- ordered Sn0.25Si0.75C (space group Pmm2, #25): DFT (PBEsol) (remark: without LO-TO splitting) highest Γ-point phonon frequency 842 cm⁻¹
- W3MoS8 (space group P-6m2), +2.4% uniaxial strain along [0001]: PBE+D3(BJ) (remark: without LO-TO splitting) highest Γ-point phonon frequency 466 cm⁻¹
- ordered Sn0.75Si0.25C (space group P-43m, #215): SevenNet-l3i5 (machine-learned potential) (remark: without LO-TO splitting) highest Γ-point phonon frequency 660 cm⁻¹
- rock-salt TiN (space group Fm-3m), -1% uniaxial strain along [001]: DFT (PBEsol) (remark: without LO-TO splitting) highest Γ-point phonon frequency 565 cm⁻¹
- Co2PtNi5 (space group P4/mmm, #123): EAM (force field) (remark: without LO-TO splitting) highest Γ-point phonon frequency 306 cm⁻¹
- HfSiTe (space group P4/nmm, #129): PET-MAD-S 1.6 (machine-learned potential) (remark: without LO-TO splitting) highest Γ-point phonon frequency 319 cm⁻¹
- HfTaC2 (space group P4/mmm, #123): AM05 (remark: without LO-TO splitting) highest Γ-point phonon frequency 648 cm⁻¹
- zinc-blende InAs (space group F-43m), -2.4% biaxial strain in the (001) plane: DFT (LDA) (remark: without LO-TO splitting) highest Γ-point phonon frequency 223 cm⁻¹ [lab value: unstrained InAs (zincblende, F-43m): highest zone-centre phonon 217.4 cm⁻¹ (300 K, polarized micro-Raman)]
- CsCl-type YCu: PET-MAD-S 1.6 (machine-learned potential) (remark: without LO-TO splitting) highest Γ-point phonon frequency 142 cm⁻¹
- TaSbS5 (space group Amm2, #38): SevenNet-0 (machine-learned potential) (remark: doubtful: it relaxed to a cell whose proportions differ from the given one's by over 8%; without LO-TO splitting) highest Γ-point phonon frequency 332 cm⁻¹
- In3AlSb2P2 (space group Amm2, #38): DFT (PBE) (remark: without LO-TO splitting) highest Γ-point phonon frequency 339 cm⁻¹
- BAl2N3 (space group P63mc, #186): DFT (r2SCAN) (remark: without LO-TO splitting) highest Γ-point phonon frequency 1186 cm⁻¹
- MgYAuIn (space group F-43m): PET-OMat-S (machine-learned potential) (remark: without LO-TO splitting) highest Γ-point phonon frequency 185 cm⁻¹
- Se (space group P3121, #152): PBEsol+D3 (remark: without LO-TO splitting) highest Γ-point phonon frequency 202 cm⁻¹ [lab value: Se (trigonal, P3121): highest zone-centre phonon 237 cm⁻¹ (A1 Raman)]
- KI (space group Pm-3m): DFT (r2SCAN) (remark: without LO-TO splitting) highest Γ-point phonon frequency 78 cm⁻¹ [lab value: KI (Fm-3m): highest zone-centre phonon 101 cm⁻¹ (film, far-infrared transmission)]
- PbAlS2F (space group P4/mmm, #123), +6.75% shear strain between [001] and [100]: PBE+D3 (remark: doubtful; without LO-TO splitting) highest Γ-point phonon frequency 406 cm⁻¹
- Cu3Sn (space group P63/mmc, #194), +1.5% uniaxial strain along [1-100]: DFT (r2SCAN) (remark: doubtful: the k-mesh, or the interpolation on it, may be too coarse; without LO-TO splitting) highest Γ-point phonon frequency 224 cm⁻¹
- B2AlP2Sb (space group P3m1): MACE-MPA-0 (machine-learned potential) (remark: without LO-TO splitting) highest Γ-point phonon frequency 578 cm⁻¹
- tetra-auricupride (CuAu): PET-MAD-S 1.6 (machine-learned potential) (remark: without LO-TO splitting) highest Γ-point phonon frequency 184 cm⁻¹
- BiGaN2 (space group R-3m): DFT (PBE) (remark: without LO-TO splitting) highest Γ-point phonon frequency 457 cm⁻¹
- gamma-MoC (space group P-6m2, #187), -1% uniaxial strain along [0001]: MACE-MPA-0 (machine-learned potential) (remark: without LO-TO splitting) highest Γ-point phonon frequency 509 cm⁻¹
- PbWO5 (space group Amm2, #38): MACE-MPA-0 (machine-learned potential) (remark: without LO-TO splitting) highest Γ-point phonon frequency 841 cm⁻¹
- B1 InN, +1.6% biaxial strain in the (001) plane: GFN1-xTB (tight binding) (remark: without LO-TO splitting) highest Γ-point phonon frequency 276 cm⁻¹ [lab value: InN (F-43m): highest zone-centre phonon 457 cm⁻¹ (film, Raman scattering)]
- ZrWB4 (space group P-6m2): PET-OMat-S (machine-learned potential) (remark: without LO-TO splitting) highest Γ-point phonon frequency 879 cm⁻¹
- Mg2HgIn2Sn (space group Pm, #6): MACE-MPA-0 (machine-learned potential) (remark: without LO-TO splitting) highest Γ-point phonon frequency 186 cm⁻¹
- Pt10GaAlP2 (space group Pmmm, #47): SevenNet-0 (machine-learned potential) (remark: without LO-TO splitting) highest Γ-point phonon frequency 273 cm⁻¹
- ThB6 (space group Pm-3m): DFT (PBEsol) (remark: without LO-TO splitting) highest Γ-point phonon frequency 1356 cm⁻¹
- AuCu2 (space group Fd-3m, #227), on the lattice of MgCu2: DFT (PBEsol) (remark: without LO-TO splitting) highest Γ-point phonon frequency 311 cm⁻¹
- Ga3Al3NAs5 (space group Pm): PET-MAD-S 1.6 (machine-learned potential) (remark: without LO-TO splitting) highest Γ-point phonon frequency 610 cm⁻¹
- tetrataenite (NiFe): DFT (PBEsol) (remark: without LO-TO splitting) highest Γ-point phonon frequency 300 cm⁻¹
- Ni3Ru (space group R-3m, #166): DFT (PBE) (remark: without LO-TO splitting) highest Γ-point phonon frequency 270 cm⁻¹
- Hf2Zr2C3N (space group R-3m): PET-OMat-S (machine-learned potential) (remark: without LO-TO splitting) highest Γ-point phonon frequency 670 cm⁻¹